Relaxed structures from a DFT study of interstitial W in MgF2 (P42/mnm)

They can include metastable forms and reference structures, such as a clean host or a free molecule. Learned potentials proposed many of the starting structures, and made any amorphous part.

A periodic cell (F52Mg26W, charge -2, atomic moments summing to 1.7 μB), relaxed in r2SCAN with forces of up to 0.29 eV/Å left:
79
Lattice="9.2388 0 -3.0447 0 4.6194 -9.1341 4.6194 9.2388 0" pbc="T T T"
F 12.686 12.329 -11.998
F 8.366 5.587 -10.723
Mg 6.95 6.996 -10.68
F 10.212 8.331 -10.662
Mg 11.601 11.519 -10.65
F 10.233 12.952 -10.708
F 8.415 10.257 -10.603
Mg 9.266 4.605 -9.226
F 1.607 5.891 -9.156
F 6.099 6 -9.167
F 10.649 6.038 -9.209
F 3.302 7.797 -9.166
F 7.876 7.862 -9.15
Mg 4.617 9.265 -9.165
F 6.052 10.642 -9.169
F 10.62 10.676 -9.168
F 7.915 12.446 -9.154
F 12.498 12.453 -9.207
Mg 4.739 4.554 -9.15
Mg 9.286 9.239 -9.149
F 12.556 9.56 -7.895
F 0.988 3.772 -7.687
F 3.813 5.431 -7.653
F 8.408 5.615 -7.696
Mg 2.377 6.846 -7.7
Mg 6.943 6.929 -7.657
F 5.593 8.322 -7.702
F 10.2 8.311 -7.654
Mg 6.956 11.573 -7.656
F 5.674 3.665 -7.64
F 3.698 10.054 -7.622
F 8.347 10.111 -7.648
Mg 11.729 11.354 -7.62
F 3.408 7.608 -6.28
F 6.053 10.579 -6.25
F 7.903 7.792 -6.152
Mg 4.666 9.172 -6.168
W 9.389 2.526 -6.06
F 3.305 3.119 -6.136
Mg 4.712 4.526 -6.13
F 6.079 6.019 -6.105
F 10.745 6.207 -6.131
Mg 9.284 9.218 -6.129
F 10.552 10.697 -6.102
Mg 9.207 5.143 -5.981
F 7.686 3.931 -5.587
F 1.019 3.703 -4.775
F 3.71 5.417 -4.691
Mg 2.424 6.923 -4.706
F 5.601 8.308 -4.706
F 12.39 9.169 -4.702
Mg 2.345 2.177 -4.575
Mg 6.903 2.361 -4.589
Mg 6.949 6.993 -4.557
Mg 11.775 7.187 -4.581
F 10.083 8.257 -4.587
F 8.398 10.095 -4.617
F 5.466 3.671 -4.536
F 10.346 3.992 -4.427
F 8.508 5.896 -4.372
F 8.775 1.945 -4.167
F 3.558 7.481 -3.268
Mg 9.2 0.106 -3.22
Mg 4.556 9.158 -3.188
F 6.08 1.424 -3.059
F 3.383 3.221 -3.067
Mg 4.629 4.681 -3.068
F 6.064 6.038 -3.069
Mg 9.291 9.241 -3.071
Mg 9.292 4.724 -2.987
F 10.729 6.121 -3.045
F 7.816 7.936 -3.008
F 7.682 3.581 -2.863
Mg 2.448 2.259 -1.603
F 5.556 8.311 -1.555
F 3.874 0.905 -1.513
F 5.508 3.725 -1.503
F 3.741 5.569 -1.523
Mg 6.951 6.968 -1.53

A periodic cell (F52Mg26W, charge -2, atomic moments summing to 3.2 μB), relaxed in r2SCAN with forces of up to 0.35 eV/Å left:
79
Lattice="9.2388 0 -3.0447 0 4.6194 -9.1341 4.6194 9.2388 0" pbc="T T T"
F 12.647 12.354 -11.973
F 8.31 5.561 -10.695
Mg 6.944 7.012 -10.661
F 10.223 8.391 -10.712
F 10.216 12.986 -10.691
F 8.436 10.234 -10.627
Mg 11.579 11.543 -10.631
F 10.542 6.204 -9.309
Mg 4.692 4.615 -9.163
Mg 9.283 4.653 -9.223
Mg 9.31 9.233 -9.155
F 10.606 10.697 -9.164
F 7.913 12.462 -9.166
F 1.606 5.929 -9.128
F 6.075 6.04 -9.149
F 3.358 7.815 -9.138
F 7.894 7.866 -9.148
Mg 4.649 9.28 -9.123
F 6.1 10.614 -9.146
F 12.511 12.46 -9.136
F 12.572 9.718 -7.823
F 5.591 3.678 -7.691
F 0.991 3.774 -7.665
F 8.394 5.564 -7.663
Mg 2.391 6.93 -7.698
F 8.376 10.136 -7.656
Mg 6.975 11.579 -7.657
F 3.795 5.491 -7.642
Mg 6.976 6.935 -7.641
F 5.599 8.336 -7.643
F 10.212 8.338 -7.632
F 3.692 10.084 -7.599
Mg 11.611 11.468 -7.622
F 3.352 3.143 -6.176
Mg 4.709 4.566 -6.153
Mg 9.453 4.769 -6.158
F 3.344 7.693 -6.202
F 6.059 10.64 -6.224
F 6.108 5.979 -6.138
F 10.663 6.23 -6.067
F 7.9 7.837 -6.148
Mg 4.661 9.23 -6.105
Mg 9.269 9.259 -6.115
F 10.604 10.703 -6.059
W 9.428 2.122 -6.013
F 7.543 3.461 -6.017
F 1.351 4.237 -4.795
F 12.429 9.068 -4.759
F 3.715 5.426 -4.731
Mg 2.32 6.829 -4.706
F 5.62 8.222 -4.723
Mg 2.343 2.401 -4.58
F 8.434 5.579 -4.62
Mg 7.029 6.907 -4.622
Mg 11.702 7.159 -4.559
F 10.061 8.318 -4.569
F 8.364 10.175 -4.603
Mg 6.833 2.407 -4.491
F 5.5 3.771 -4.538
F 10.456 3.988 -4.404
F 8.645 1.884 -3.992
F 3.516 7.333 -3.289
Mg 9.215 0.096 -3.19
F 3.42 3.265 -3.058
Mg 9.29 4.719 -3.052
Mg 4.62 4.753 -3.054
F 6.084 6.053 -3.083
F 7.87 7.84 -3.059
Mg 4.643 8.82 -3.123
Mg 9.241 9.265 -3.068
F 6.033 1.441 -3.022
F 10.657 6.176 -3.049
F 7.622 3.621 -2.895
Mg 2.476 2.335 -1.573
F 3.839 0.922 -1.522
F 5.519 3.764 -1.492
F 3.74 5.585 -1.468
Mg 7.004 6.918 -1.526
F 5.563 8.178 -1.47

A periodic cell (F52Mg26W, charge +4, atomic moments summing to 1.9 μB), relaxed in r2SCAN with forces of up to 0.63 eV/Å left:
79
Lattice="9.2388 0 -3.0447 0 4.6194 -9.1341 4.6194 9.2388 0" pbc="T T T"
F 8.082 5.42 -10.824
F 10.304 13.033 -10.659
Mg 7.026 7.173 -10.606
F 10.333 8.413 -10.624
F 8.437 10.009 -10.588
Mg 11.558 11.42 -10.59
F 7.534 12.557 -10.23
Mg 4.701 4.75 -9.251
Mg 9.17 4.661 -9.182
F 10.482 6.12 -9.202
F 1.365 6.161 -9.205
F 5.948 6.245 -9.239
F 12.511 12.437 -9.199
F 3.382 7.791 -9.057
F 8.017 7.806 -9.062
F 10.594 10.714 -9.066
Mg 4.63 9.246 -8.989
Mg 9.39 9.206 -9.044
F 5.887 10.78 -8.954
F 3.566 5.381 -7.759
F 5.482 3.779 -7.73
F 8.186 5.457 -7.656
Mg 11.538 11.719 -7.677
F 0.986 3.813 -7.637
Mg 2.353 6.928 -7.591
Mg 6.92 6.961 -7.649
F 8.275 10.141 -7.59
F 12.786 10.113 -7.582
F 5.638 8.445 -7.507
F 3.687 10.076 -7.498
F 10.391 8.509 -7.401
Mg 6.793 11.472 -7.42
Mg 4.538 4.634 -6.194
F 5.874 6.074 -6.221
F 3.291 3.107 -6.093
F 7.893 3.156 -6.123
Mg 9.186 4.625 -6.144
F 10.482 6.062 -6.115
F 7.914 7.732 -6.115
Mg 11.999 9.303 -6.075
F 3.312 7.72 -6.005
Mg 9.065 9.274 -5.988
F 10.61 10.723 -6.024
Mg 4.619 9.21 -5.941
F 5.951 10.674 -5.888
Mg 6.937 6.683 -4.754
F 10.505 8.51 -4.716
F 0.92 3.838 -4.613
F 5.554 3.914 -4.639
F 10.249 3.885 -4.606
F 8.219 5.294 -4.573
F 3.537 5.369 -4.648
Mg 11.533 6.687 -4.609
Mg 2.234 6.783 -4.612
Mg 2.293 2.523 -4.536
Mg 6.943 2.647 -4.516
F 5.894 8.412 -4.383
F 8.062 9.994 -4.332
F 12.53 10.093 -4.348
F 8.154 7.565 -3.427
F 5.924 6.114 -3.17
Mg 4.566 4.686 -3.112
F 3.279 7.517 -3.067
F 12.457 7.828 -3.075
F 5.923 1.822 -2.976
F 3.302 3.234 -3.021
F 8.009 3.229 -3.001
Mg 9.353 4.619 -3.021
F 10.625 6.083 -3.027
Mg 11.117 9.277 -3.002
F 1.422 1.552 -2.949
W 7.038 9.053 -2.788
F 5.359 8.606 -1.769
F 3.578 0.98 -1.572
F 5.856 4.168 -1.473
F 3.708 5.399 -1.457
Mg 6.752 6.126 -1.477
Mg 2.368 2.594 -1.431
Mg 0.13 0.057 -0.042

A periodic cell (F52Mg26W, charge +2, atomic moments summing to 1.9 μB), relaxed in r2SCAN with forces of up to 0.13 eV/Å left:
79
Lattice="9.2388 0 -3.0447 0 4.6194 -9.1341 4.6194 9.2388 0" pbc="T T T"
F 8.443 5.557 -10.658
Mg 6.902 6.593 -10.667
F 10.157 8.266 -10.665
F 8.758 10.269 -10.703
Mg 11.607 11.661 -10.656
F 10.156 13.01 -10.687
F 1.44 5.957 -9.152
F 7.856 8.042 -9.166
F 6.015 10.469 -9.162
F 7.838 3.35 -9.145
Mg 4.64 4.627 -9.116
Mg 9.32 4.61 -9.137
F 6.05 6.021 -9.094
F 10.678 6.004 -9.136
F 3.048 7.877 -9.149
Mg 4.335 9.277 -9.067
Mg 9.541 9.269 -9.081
F 10.773 10.706 -9.136
F 7.833 12.485 -9.099
F 8.385 5.638 -7.662
F 5.448 8.308 -7.683
F 8.409 10.188 -7.699
F 5.533 12.886 -7.66
F 5.53 3.71 -7.626
F 3.754 5.555 -7.626
Mg 2.32 6.872 -7.61
Mg 6.92 6.97 -7.588
F 10.171 8.313 -7.561
F 13.001 10.225 -7.642
Mg 6.969 11.534 -7.579
Mg 11.616 11.63 -7.622
F 3.734 10.251 -7.547
F 3.21 3.238 -6.085
F 7.812 3.335 -6.094
Mg 4.641 4.613 -6.113
Mg 9.252 4.68 -6.136
F 6.073 5.993 -6.096
F 10.712 6.006 -6.097
F 3.173 7.901 -6.12
F 7.813 7.915 -6.122
Mg 4.633 9.228 -6.082
Mg 9.245 9.295 -6.105
F 6.073 10.573 -6.124
F 10.676 10.67 -6.133
F 10.15 3.657 -4.67
F 3.714 5.595 -4.656
F 8.352 1.022 -4.556
Mg 2.269 2.277 -4.596
Mg 6.916 2.374 -4.639
F 0.884 3.682 -4.576
Mg 6.966 6.939 -4.629
Mg 2.323 6.954 -4.586
Mg 11.566 7.036 -4.607
F 5.499 8.27 -4.556
F 10.132 8.354 -4.591
F 8.356 10.199 -4.592
F 5.477 3.721 -4.518
F 8.437 5.599 -4.534
Mg 9.552 4.631 -3.15
F 1.428 1.319 -3.072
F 6.052 1.425 -3.118
F 3.11 3.202 -3.082
F 7.871 3.441 -3.056
Mg 4.343 4.638 -3.136
F 6.03 5.865 -3.051
F 10.838 6.031 -3.069
F 3.206 7.904 -3.082
F 7.836 7.887 -3.125
F 12.444 7.95 -3.065
Mg 4.564 9.298 -3.081
Mg 9.246 9.282 -3.101
Mg 2.278 2.247 -1.561
F 3.728 5.642 -1.552
Mg 6.985 7.319 -1.55
F 5.441 8.352 -1.559
F 3.73 0.9 -1.531
F 5.127 3.639 -1.514
W 6.941 4.643 -1.537
Mg 0.013 0.024 -0.019

A periodic cell (F52Mg26W, charge -2, atomic moments summing to 1.6 μB), relaxed in r2SCAN with forces of up to 0.16 eV/Å left:
79
Lattice="9.2388 0 -3.0447 0 4.6194 -9.1341 4.6194 9.2388 0" pbc="T T T"
F 8.361 5.432 -10.686
F 10.061 8.184 -10.728
F 8.445 10.155 -10.677
Mg 11.556 11.544 -10.709
F 10.236 12.962 -10.723
Mg 7.022 6.877 -10.636
F 11.339 9.949 -9.579
F 3.204 7.836 -9.276
Mg 9.302 4.51 -9.17
F 10.625 5.91 -9.176
F 8.058 7.775 -9.207
F 6.128 10.518 -9.244
Mg 4.725 4.409 -9.061
F 1.425 5.942 -9.12
F 6.175 5.891 -9.141
Mg 4.683 9.127 -9.116
Mg 9.433 9.371 -9.133
F 12.438 12.387 -9.112
F 7.706 12.489 -9.09
F 9.914 11.413 -8.751
F 5.905 8.265 -7.887
F 3.993 10.484 -7.914
F 8.48 5.433 -7.669
F 3.776 5.551 -7.722
Mg 7.217 6.882 -7.675
Mg 2.34 6.994 -7.586
F 10.225 8.378 -7.595
F 8.236 9.985 -7.552
Mg 6.848 11.373 -7.625
F 5.502 12.829 -7.647
Mg 11.418 11.693 -7.522
F 12.88 10.347 -7.4
F 5.607 3.97 -7.311
F 3.176 3.06 -6.131
Mg 9.304 4.578 -6.089
F 6.53 5.903 -6.086
F 10.586 6.051 -6.058
W 4.641 7.191 -6.147
F 8.023 7.769 -6.057
Mg 9.296 9.206 -6.077
Mg 3.975 9.652 -6.146
F 7.839 3.269 -6.013
F 5.873 10.62 -6.043
F 10.591 10.679 -6.027
Mg 4.412 4.54 -5.903
Mg 2.289 2.198 -4.553
F 10.192 3.61 -4.603
Mg 2.413 6.896 -4.595
Mg 11.562 6.872 -4.563
F 8.326 10.07 -4.564
F 12.994 10.142 -4.578
Mg 6.968 2.29 -4.547
F 0.917 3.594 -4.543
F 5.52 3.651 -4.508
F 8.492 5.479 -4.503
Mg 7.135 6.848 -4.507
F 10.18 8.324 -4.529
F 5.774 8.236 -4.449
F 3.322 5.028 -4.288
F 7.86 3.191 -3.052
F 10.687 5.956 -3.062
F 12.414 7.894 -3.104
Mg 4.609 9.143 -3.115
F 6.063 1.383 -3.039
F 3.317 2.95 -2.989
Mg 4.632 4.51 -2.973
Mg 9.311 4.529 -3.044
F 6.122 5.907 -3.024
F 7.955 7.785 -2.987
Mg 9.28 9.25 -3.026
F 6.037 10.519 -3.028
F 3.21 7.824 -2.918
F 5.543 8.26 -1.557
F 3.76 0.788 -1.455
Mg 2.334 2.161 -1.504
F 5.588 3.608 -1.519
F 3.752 5.475 -1.514
Mg 6.983 6.893 -1.521
Mg 4.654 9.182 -0.04

A periodic cell (F52Mg26W, charge -2, atomic moments summing to 3.2 μB), relaxed in r2SCAN with forces of up to 0.34 eV/Å left:
79
Lattice="9.2388 0 -3.0447 0 4.6194 -9.1341 4.6194 9.2388 0" pbc="T T T"
Mg 11.52 11.524 -10.757
F 8.321 5.383 -10.668
F 10.123 8.135 -10.723
F 8.458 10.09 -10.675
F 10.267 12.975 -10.712
Mg 7.014 6.862 -10.631
F 11.353 9.961 -9.611
Mg 9.279 4.476 -9.162
F 1.368 5.961 -9.161
F 8.058 7.732 -9.19
F 3.253 7.784 -9.213
F 6.131 10.495 -9.234
F 7.739 12.369 -9.203
Mg 4.68 4.37 -9.079
F 6.116 5.916 -9.149
F 10.532 5.9 -9.122
Mg 4.702 9.121 -9.139
Mg 9.472 9.334 -9.139
F 12.507 12.256 -9.119
F 9.936 11.426 -8.707
F 3.969 10.491 -7.987
F 5.882 8.251 -7.852
F 3.431 5.118 -7.788
Mg 7.179 6.849 -7.67
Mg 6.928 11.428 -7.654
F 5.515 12.838 -7.66
F 8.386 5.349 -7.647
Mg 2.379 6.824 -7.553
F 10.239 8.384 -7.579
F 8.243 9.971 -7.563
Mg 11.381 11.736 -7.467
F 5.659 4.072 -7.35
F 12.844 10.394 -7.318
F 3.257 3.06 -6.109
Mg 9.311 4.559 -6.076
F 10.578 6.044 -6.078
F 8.068 7.722 -6.078
Mg 9.287 9.213 -6.08
Mg 4.027 10.039 -6.116
F 5.909 10.74 -6.06
F 7.835 3.279 -5.98
Mg 4.372 4.715 -6.024
F 6.393 6.015 -6.025
W 4.626 7.494 -6.046
F 10.558 10.701 -6.004
F 10.233 3.627 -4.596
F 5.525 3.714 -4.57
Mg 2.356 6.87 -4.619
Mg 11.575 6.871 -4.594
F 12.962 10.133 -4.568
Mg 2.348 2.237 -4.541
Mg 6.94 2.309 -4.535
F 0.939 3.613 -4.533
F 8.476 5.436 -4.503
Mg 7.201 6.869 -4.49
F 10.189 8.324 -4.543
F 8.317 10.044 -4.55
F 3.364 5.085 -4.33
F 5.934 8.299 -4.277
F 6.123 5.895 -3.058
F 10.674 5.95 -3.103
F 12.4 7.89 -3.127
Mg 4.63 9.172 -3.087
F 1.411 1.352 -3.015
F 6.036 1.397 -3.04
F 3.344 2.977 -2.976
F 7.873 3.162 -3.039
Mg 4.648 4.505 -3.015
Mg 9.337 4.484 -3.033
F 3.225 7.814 -2.959
Mg 9.288 9.234 -3.025
F 8.052 7.707 -2.95
Mg 6.964 6.829 -1.554
F 3.748 0.774 -1.472
Mg 2.356 2.173 -1.49
F 5.605 3.619 -1.539
F 3.751 5.455 -1.546
F 5.534 8.242 -1.542
Mg 4.64 9.176 -0.043

A periodic cell (F52Mg26W, charge -3, atomic moments summing to 0.9 μB), relaxed in r2SCAN with forces of up to 0.11 eV/Å left:
79
Lattice="9.2388 0 -3.0447 0 4.6194 -9.1341 4.6194 9.2388 0" pbc="T T T"
F 12.71 12.325 -11.984
F 8.368 5.608 -10.701
Mg 6.948 7.012 -10.705
F 10.212 8.338 -10.7
F 10.242 12.938 -10.733
F 8.452 10.298 -10.627
Mg 11.619 11.533 -10.639
Mg 9.281 4.655 -9.196
F 6.107 6.001 -9.176
F 10.68 6.099 -9.192
F 3.258 7.792 -9.208
F 7.836 7.893 -9.17
Mg 9.276 9.239 -9.18
F 6.059 10.631 -9.178
F 10.645 10.656 -9.182
F 7.924 12.449 -9.175
F 12.485 12.522 -9.213
Mg 4.782 4.523 -9.143
F 1.616 5.844 -9.116
Mg 4.603 9.246 -9.141
F 12.316 9.223 -7.852
F 3.818 5.399 -7.676
F 8.395 5.674 -7.692
Mg 2.394 6.841 -7.714
Mg 6.916 6.954 -7.659
F 5.572 8.334 -7.693
F 10.059 8.255 -7.668
F 8.362 10.146 -7.695
Mg 6.976 11.592 -7.677
F 5.66 3.636 -7.625
F 0.994 3.771 -7.628
F 3.694 10.061 -7.587
Mg 11.799 11.191 -7.609
F 3.505 7.571 -6.371
F 6.134 10.528 -6.332
F 7.834 7.835 -6.151
F 3.258 3.145 -6.117
Mg 4.696 4.519 -6.128
F 6.081 5.994 -6.123
F 10.787 6.288 -6.15
Mg 9.224 9.213 -6.146
Mg 4.646 9.256 -6.065
F 10.489 10.661 -6.116
W 9.37 2.508 -6.031
Mg 9.299 5.139 -6.046
F 7.761 3.974 -5.536
Mg 6.915 2.318 -4.667
F 3.732 5.458 -4.692
Mg 2.514 7.093 -4.705
F 5.577 8.245 -4.699
F 12.373 9.173 -4.656
Mg 2.238 2.121 -4.584
F 5.487 3.668 -4.553
F 1.026 3.927 -4.623
Mg 6.946 6.958 -4.574
Mg 11.791 7.192 -4.572
F 10.072 8.267 -4.596
F 8.371 10.093 -4.619
F 10.286 4.056 -4.549
F 8.564 5.958 -4.433
F 8.744 1.967 -4.046
Mg 9.192 0.135 -3.215
F 3.661 7.439 -3.172
Mg 4.614 9.183 -3.159
F 6.081 1.436 -3.078
F 3.398 3.193 -3.076
Mg 4.613 4.669 -3.071
F 6.086 6.003 -3.07
Mg 9.285 9.245 -3.087
Mg 9.287 4.744 -3.038
F 10.755 6.113 -3.044
F 7.805 7.933 -3.017
F 7.672 3.656 -2.822
Mg 2.443 2.141 -1.647
F 3.921 0.878 -1.496
F 5.49 3.715 -1.492
F 3.733 5.542 -1.498
Mg 6.95 6.955 -1.539
F 5.553 8.276 -1.497

A periodic cell (F52Mg26W, charge -1, atomic moments summing to 4.2 μB), relaxed in r2SCAN:
79
Lattice="9.2388 0 -3.0447 0 4.6194 -9.1341 4.6194 9.2388 0" pbc="T T T"
F 8.31 5.62 -10.685
Mg 6.96 7.043 -10.654
F 10.251 8.451 -10.657
F 10.161 13.074 -10.668
F 8.446 10.196 -10.602
Mg 11.573 11.667 -10.63
F 7.808 3.384 -9.153
Mg 9.225 4.761 -9.176
F 10.485 6.263 -9.205
Mg 4.69 4.743 -9.125
F 6.066 6.142 -9.133
F 7.908 7.894 -9.144
F 3.307 7.957 -9.08
Mg 9.346 9.249 -9.102
Mg 4.679 9.358 -9.098
F 6.17 10.627 -9.112
F 10.61 10.776 -9.141
F 7.954 12.547 -9.088
F 1.462 6.12 -9.034
F 12.851 10.304 -7.837
F 8.376 10.123 -7.654
F 0.972 3.812 -7.603
F 5.617 3.88 -7.632
F 3.764 5.64 -7.625
F 8.349 5.622 -7.583
Mg 2.37 7.032 -7.58
Mg 6.975 7.019 -7.608
F 5.58 8.41 -7.608
F 10.231 8.375 -7.593
F 3.742 10.253 -7.611
Mg 6.991 11.583 -7.635
Mg 11.524 11.681 -7.634
F 3.544 3.023 -6.295
F 6.068 10.756 -6.173
F 7.824 3.345 -6.062
Mg 4.604 4.692 -6.115
Mg 9.318 4.662 -6.089
F 6.093 6.05 -6.091
F 7.964 7.885 -6.124
Mg 4.694 9.35 -6.088
Mg 9.311 9.338 -6.088
F 10.659 10.78 -6.089
F 10.669 6.067 -6.048
F 3.291 7.872 -6.049
F 12.173 8.095 -5.922
F 3.001 4.908 -5.039
F 5.706 8.266 -4.787
F 0.825 3.826 -4.663
Mg 2.5 2.667 -4.632
F 8.425 5.584 -4.558
Mg 2.339 6.835 -4.578
Mg 7.124 6.967 -4.621
F 8.41 10.307 -4.592
Mg 6.872 2.451 -4.528
F 5.544 3.919 -4.543
F 10.302 3.956 -4.462
Mg 11.462 7.032 -4.486
F 10.064 8.412 -4.483
F 8.202 1.08 -4.335
F 4.21 6.419 -3.948
Mg 9.287 0.107 -3.056
Mg 4.818 7.981 -3.065
W 5.144 10.612 -3.076
F 5.951 1.595 -3.003
F 7.832 3.386 -3.024
Mg 9.296 4.701 -3
Mg 4.706 4.793 -2.989
F 10.63 6.145 -2.969
F 7.878 7.947 -3.009
F 12.455 7.947 -3.005
Mg 9.197 9.418 -3.024
F 3.409 3.379 -2.948
F 6.269 6.131 -2.947
Mg 2.409 2.469 -1.479
F 5.603 3.865 -1.483
F 3.78 1.044 -1.445
F 3.775 5.718 -1.448
Mg 7.154 6.978 -1.423
F 5.535 8.076 -1.282

A periodic cell (F52Mg26W, atomic moments summing to 1.8 μB), relaxed in r2SCAN:
79
Lattice="9.2388 0 -3.0447 0 4.6194 -9.1341 4.6194 9.2388 0" pbc="T T T"
Mg 8.928 4.668 -11.997
F 8.287 9.975 -10.753
F 10.314 12.948 -10.839
Mg 6.902 6.989 -10.671
F 10.216 8.51 -10.563
Mg 11.6 11.497 -10.644
F 8.187 5.54 -10.474
F 8.19 12.182 -9.521
Mg 4.952 4.583 -9.317
F 6.051 10.608 -9.181
W 2.321 4.622 -9.137
F 6.056 6.103 -9.084
F 10.567 6.089 -9.053
F 3.212 7.879 -9.09
F 7.836 7.884 -9.122
Mg 4.632 9.243 -9.135
Mg 9.189 9.314 -9.113
F 10.61 10.68 -9.119
F 7.65 3.314 -9.047
Mg 9.169 4.646 -9.015
F 1.074 6.303 -8.748
F 5.477 3.751 -7.609
Mg 6.954 6.977 -7.593
Mg 11.539 6.955 -7.565
F 5.531 8.345 -7.6
F 10.147 8.379 -7.612
F 3.733 10.125 -7.577
F 8.283 10.202 -7.601
F 12.968 10.169 -7.588
Mg 11.52 11.547 -7.585
Mg 6.776 11.555 -7.563
F 3.477 5.586 -7.506
F 8.319 5.559 -7.511
Mg 2.28 7.142 -7.471
F 5.09 12.654 -7.339
F 3.185 3.227 -6.072
F 7.855 3.218 -6.095
Mg 4.573 4.627 -6.098
Mg 9.274 4.588 -6.061
F 5.987 6.037 -6.116
F 10.656 5.998 -6.088
F 7.848 7.868 -6.094
Mg 9.229 9.278 -6.121
F 10.648 10.65 -6.087
F 3.243 7.891 -5.986
Mg 4.653 9.237 -6.047
F 6.061 10.563 -6.026
F 10.185 8.307 -4.671
Mg 2.322 2.314 -4.569
Mg 6.983 2.321 -4.596
F 5.534 3.697 -4.595
F 10.22 3.665 -4.58
F 8.357 5.487 -4.569
F 3.7 5.554 -4.583
Mg 6.965 6.911 -4.616
Mg 11.55 6.889 -4.588
F 5.564 8.313 -4.554
F 13.026 10.116 -4.573
F 8.376 10.174 -4.596
F 0.888 3.692 -4.541
F 6.023 5.974 -3.151
Mg 9.333 9.221 -3.166
F 6.235 1.313 -3.135
F 1.459 1.402 -3.067
F 7.893 3.187 -3.062
F 3.203 3.304 -3.113
Mg 4.611 4.63 -3.09
Mg 9.315 4.552 -3.068
F 10.668 5.982 -3.059
F 7.938 7.777 -3.128
F 12.445 7.766 -3.097
F 3.278 7.829 -3.02
Mg 4.691 9.24 -3.04
F 4.176 1.216 -1.799
Mg 6.985 6.724 -1.665
Mg 2.489 2.314 -1.576
F 5.531 3.742 -1.56
F 5.788 8.28 -1.634
F 3.733 5.521 -1.536

A periodic cell (F52Mg26W), relaxed in r2SCAN:
79
Lattice="9.2388 0 -3.0447 0 4.6194 -9.1341 4.6194 9.2388 0" pbc="T T T"
F 10.438 13.037 -10.827
Mg 6.896 6.988 -10.656
F 8.235 9.927 -10.721
Mg 11.608 11.497 -10.661
F 10.266 8.56 -10.594
F 8.069 5.45 -10.492
F 8.294 12.242 -9.713
Mg 4.952 4.492 -9.259
F 6.058 10.597 -9.16
W 2.323 4.621 -9.135
F 5.946 6.121 -9.116
F 7.87 7.82 -9.115
F 3.204 7.887 -9.111
Mg 4.631 9.241 -9.135
Mg 9.225 9.285 -9.121
F 10.606 10.737 -9.127
F 12.504 12.437 -9.108
Mg 9.206 4.724 -9.028
F 10.498 6.211 -8.99
F 0.975 6.247 -8.565
F 5.59 3.769 -7.586
Mg 6.92 6.955 -7.603
Mg 11.558 6.971 -7.553
F 5.545 8.357 -7.604
F 10.195 8.429 -7.596
F 3.727 10.121 -7.598
F 12.958 10.139 -7.601
F 8.306 10.181 -7.63
Mg 11.584 11.545 -7.596
Mg 6.911 11.576 -7.611
F 8.25 5.504 -7.524
Mg 2.305 7.133 -7.48
F 0.941 3.909 -7.438
F 3.402 5.551 -7.324
F 7.89 3.179 -6.081
Mg 4.576 4.621 -6.077
Mg 9.269 4.592 -6.066
F 10.628 6.037 -6.063
F 5.955 6.052 -6.117
F 7.874 7.83 -6.118
Mg 4.666 9.262 -6.069
Mg 9.235 9.275 -6.116
F 5.997 10.689 -6.102
F 10.615 10.689 -6.1
F 3.285 3.147 -6.042
F 3.267 7.899 -5.985
F 10.254 8.364 -4.657
Mg 2.322 2.313 -4.569
Mg 6.919 2.323 -4.585
F 5.545 3.729 -4.581
F 10.197 3.687 -4.552
F 0.951 3.766 -4.551
F 8.307 5.437 -4.586
Mg 6.945 6.895 -4.627
Mg 11.583 6.911 -4.577
F 5.607 8.361 -4.596
F 8.314 10.101 -4.587
F 12.916 10.1 -4.593
F 3.657 5.506 -4.54
F 8.005 7.657 -3.191
Mg 9.297 9.144 -3.154
F 5.999 1.431 -3.075
F 1.36 1.481 -3.094
F 7.896 3.131 -3.055
Mg 4.598 4.604 -3.067
Mg 9.276 4.582 -3.061
F 5.997 5.967 -3.15
F 10.632 6.047 -3.066
F 12.56 7.745 -3.066
Mg 4.687 9.246 -3.061
F 3.265 3.177 -3.035
F 3.308 7.815 -3.019
Mg 8.937 0.135 -2.924
F 5.86 8.316 -1.813
F 3.706 0.721 -1.698
Mg 6.957 6.735 -1.655
Mg 2.351 2.289 -1.526
F 5.535 3.742 -1.539
F 3.718 5.507 -1.532
